First-principles data

Compound & Symmetry & System & Functional & Remark & Result & measured \\
\hline
Li2AgPSeS3 & No. 8 & - & SevenNet-0 (machine-learned potential) & - & volume 21.5 A^3/atom & - \\
Lu2Mn3Fe & R-3m & - & PBEsol & - & volume 14.3 A^3/atom & - \\
TiNbAl & No. 194 & under +2.4% shear between [11-20] and [1-100] & LDA & - & N(E) within ~0.2 eV of E_F 0.485 states/eV per atom & - \\
GeSi5C6 & No. 25 & - & HISS & - & computed lowest direct bandgap 2.686 eV & - \\
sodium hexafluoroniobate(V) & No. 225 & - & GW (G₀W₀@HSE06) & - & computed bandgap 11.06 eV & - \\
Ta3W2Mo & No. 156 & - & EAM (force field) & - & G_VRH 99.95 GPa; isotropic Young's modulus in the Voigt–Reuss–Hill (VRH) scheme 263.0 GPa; elastic stiffness coefficient c11 380.8 GPa; elastic stiffness coefficient c12 174.2 GPa; elastic stiffness coefficient c13 162.4 GPa; elastic stiffness coefficient c33 382.6 GPa & - \\
CdSnGeO4 & No. 26 & - & HSE06 & - & computed lowest direct bandgap 1.588 eV; harmonic average of the effective mass of holes over crystal directions 0.758 m_e & - \\
ordered Mg0.75Zn0.25Se0.5Te0.5 & No. 160 & - & LDA & - & volume 28.0 A^3/atom & - \\
Cu2CoCrO4 & No. 12 & - & HISS & - & maximum local spin moment 2.591 μB & - \\
AlGa3SiO8 & No. 8 & - & r2SCAN & - & enthalpy of formation -2.48 eV/atom & - \\
fergusonite lanthanum orthoniobate & No. 15 & under biaxial strain of -1.2% in the (001) plane & PBEsol & without LO-TO splitting & top zone-centre optical mode 785 1/cm & unstrained LaNbO4 (monoclinic fergusonite, C2/c): highest zone-centre phonon = 803.4 cm⁻¹ (powder, 300 K, Raman spectroscopy) \\
Hf2CAs & R3m & - & r2SCAN & - & ρλ perpendicular to the c-axis 11.80 10⁻¹⁶ Ω m² & - \\
wurtzite magnesium telluride & - & under +1.5% shear between [11-20] and [1-100] & r2SCAN & - & nearest-neighbor distance averaged over all atoms 2.796 angstrom; shortest Te nearest-neighbour distance 2.796 angstrom; longest Te–X distance (X = first-shell neighbor) 2.805 angstrom & - \\
Ir5Si & No. 65 & - & PET-OMat-S (machine-learned potential) & - & lowest q = 0 optical phonon frequency ν_opt (minus sign if imaginary) 62.93 1/cm & - \\
Cu3InFe2S6 & C2 & - & HSE06 & not the ground state & net spin moment 0.83 μB per atom & - \\
K2Te5 & No. 12 & - & HSE06 & - & computed lowest direct bandgap 0.997 eV & - \\
CdMn2TiO6 & No. 146 & - & OFR2 & - & maximum local spin moment 4.363 μB & - \\
Si3C & R3m & at 7.5 GPa & HSE06 & doubtful: the result may owe much to the strain of another method's geometry & N(E) within ~0.2 eV of E_F 0.176 states/eV per atom; avg. Fermi velocity v_F 8.917 10⁵ m/s & - \\
Sc4Fe3RuIn4 & No. 44 & - & PET-OMat-S (machine-learned potential) & - & volume 17.9 A^3/atom & - \\
zirconium disilicide & No. 11 & - & PET-MAD-S 1.6 (machine-learned potential) & - & volume 16.7 A^3/atom & ZrSi2 (Cmcm): volume = 16.79 Å³/atom (diffraction) \\
Mg2Ga2S3Te2 & No. 164 & fixed Mg2Al2S3Te2 cell & vdW-DF3-opt1 & - & computed bandgap 1.19 eV & - \\
ordered ZnS0.2Te0.8 & No. 160 & under +3.38% shear between [11-20] and [0001] & PET-MAD-S 1.6 (machine-learned potential) & - & lowest q = 0 optical phonon frequency ν_opt (minus sign if imaginary) 31.51 1/cm & - \\
Sc4As3Se & No. 65 & - & r2SCAN+rVV10 & - & N(E) within ~0.2 eV of E_F 0.237 states/eV per atom & - \\
Bi2Sc2AlN5 & No. 160 & - & HSE06 & - & N(E) within ~0.2 eV of E_F 0.107 states/eV per atom & - \\